DFT results

beta-Si3N4 (P63/m) (started as P63) was studied in PBE+D3, where its total energy with respect to the P63/m structure equals 0.00 meV atom⁻¹.
CuAsTe2 (P-4m2) was studied in PBEsol, where its N(E) within ~0.2 eV of EF equals 0.268 states/eV per atom and its mean Fermi velocity ⟨vF⟩ equals 4.077 10⁵ m/s.
Within PBEsol, NaNiO2 (P21/c) (+1% biaxial strain in the (001) plane) is found to have a net spin moment of 0.25 μB/atom.
Within PBEsol, SnSi5C4Ge2 (P3m1) is found to have a mean atomic volume of 14.2 Å³/atom.
AgCuCoSn (F-43m) (at a pressure of 2.5 GPa) was studied in PBE, where its N(E) within ~0.2 eV of EF equals 0.666 states/eV per atom, its mean Fermi velocity ⟨vF⟩ equals 4.665 10⁵ m/s and its spin polarization near the Fermi level equals -31.65 %.
Within PBE, CoAg2Cu2 (R3m) is found to have a calculated band gap Eg of 0.00 eV.
Li2SrNb2O7 (I4/mmm) (under biaxial strain of +1% in the (001) plane) was studied in HSE06@PBE, where its calculated lowest direct band-gap energy E_dir equals 3.937 eV.
Within PBEsol, GeSn2 (I-4m2) (remark: doubtful) is found to have a N(E) within ~0.2 eV of EF of 0.079 states/eV per atom.
Within GW (G0W0@PBE), LaYSe3 (P3m1) is found to have a calculated lowest direct band-gap energy E_dir of 2.466 eV.
Within PBE, PtHgPb (Imma) is found to have a N(E) within ~0.2 eV of EF of 0.410 states/eV per atom.
ZrNiGe2 (Pmn21) (+1% biaxial strain in the (001) plane) was studied in PBE, where its N(E) within ~0.2 eV of EF equals 0.432 states/eV per atom, its elastic strain energy equals 1.823 meV atom⁻¹ and its average in-plane stress (tensile positive) equals 1.868 GPa.
Hf2Nb3N5 (R-3m) was studied in PBE, where its N(E) within ~0.2 eV of EF equals 0.402 states/eV per atom.
AlBNAs (P-6m2) was studied in optB88-vdW (remark: doubtful: it includes the strain energy of another functional's geometry), where its heat of formation equals -0.30 eV per atom.
Within HSEsol, Mg2ZrTiS6 (R3) (uniaxial strain ∥ [11-20]: -2%) is found to have a calculated lowest direct band-gap energy E_dir of 2.213 eV.
InGaN2 (P-4m2) (under biaxial strain of -0.5% in the (001) plane) was studied in LDA, where its calculated band gap Eg equals 0.39 eV. Experiment gives In0.5Ga0.5N (alloy, wurtzite, P63mc) a band gap of 1.75 eV (film, 295 K, optical absorption).
Sr2VSnS6 (P-3m1) (at 6 GPa) was studied in PBE, where its N(E) within ~0.2 eV of EF equals 0.293 states/eV per atom, its spin polarization near the Fermi level equals 86.87 % and its largest on-site spin moment equals 1.051 μB.
Within PBE+D3(BJ), HfPt3S8 (C2/m) is found to have a min. optical phonon freq. at Γ (imag. as negative) of -62.40 cm⁻¹.
Within MS2, Ga2AlBAs4 (Pm) (+0.75% uniaxial strain along [100]) is found to have an average electron effective mass of 0.21 mₑ.
Ti4VCN4 (R3m) (+1.5% biaxial strain in the (0001) plane) was studied in revPBE, where its calculated band gap Eg equals 0.00 eV.
Within PBEsol, HfZrGeO6 (P3m1) is found to have an average electron effective mass of 1.03 mₑ.
Within HSEsol, TiO2 (Fd-3m) is found to have a calculated lowest direct band-gap energy E_dir of 4.855 eV. In experiments on TiO2 (anatase, I41/amd), the smallest direct gap is 3.5 eV.
Within PBEsol, HfZrVN3 (P3m1) (under biaxial strain of -2.4% in the (0001) plane) (remark: doubtful) is found to have a mean atomic volume of 10.3 Å³/atom.
Within PBEsol, ZrMoO5 (I4mm) is found to have an a of 5.261 Å, a lattice constant c of 9.681 Å, a density of 3.311 g/cm^3, an avg. NN distance rNN of 1.853 Å, a shortest O–neighbor distance in the first coordination shell of 1.794 Å and a longest O bond length in the first coordination shell of 2.018 Å.
Within PBE+D3(BJ), SiSSe (P3m1) is found to have a mean atomic volume of 19.3 Å³/atom.
Sr2MnOsO6 (P4/mmm) was studied in PBE, where its density equals 7.010 g/cm^3, its avg. NN distance rNN equals 2.125 Å, its a equals 5.608 Å, its lattice constant c equals 3.890 Å and its mean distance between the manganese site and the 6 closest atoms equals 1.967 Å.
BaNiSe2 (R-3m) (under biaxial strain of -1% in the (0001) plane) was studied in optB88-vdW, where its net spin moment equals 0.00 μB/atom.
Within PBEsol, HfNbRu2Mo4 (P4/mmm) is found to have a heat of formation of 0.07 eV per atom.
WNb3Se7Te (P3m1) (under biaxial strain of +0.75% in the (0001) plane) was studied in GFN1-xTB (tight binding), where its N(E) within ~0.4 eV of EF equals 0.841 states/eV per atom, its elastic strain energy equals 0.770 meV atom⁻¹ and its average in-plane stress (tensile positive) equals 0.746 GPa.
Within PBEsol, alpha-lithium gallate (R-3m) (uniaxial strain ∥ [0001]: -0.5%) is found to have an elastic strain energy of 0.205 meV atom⁻¹ and a longitudinal stress in uniaxial tension (+) or compression (−) of -1.018 GPa.
TiHfCSi (R3m) (at a pressure of 6 GPa) was studied in PBE, where its N(E) within ~0.2 eV of EF equals 0.378 states/eV per atom and its mean Fermi velocity ⟨vF⟩ equals 5.030 10⁵ m/s.
Within PBEsol, Na3LiS4 (P-6m2) (remark: doubtful) is found to have an average high-frequency dielectric constant of 4.410.
tetragonal CaO2 (I4/mmm) was studied in r²SCAN+rVV10, where its min. optical phonon freq. at Γ (imag. as negative) equals -70.61 cm⁻¹.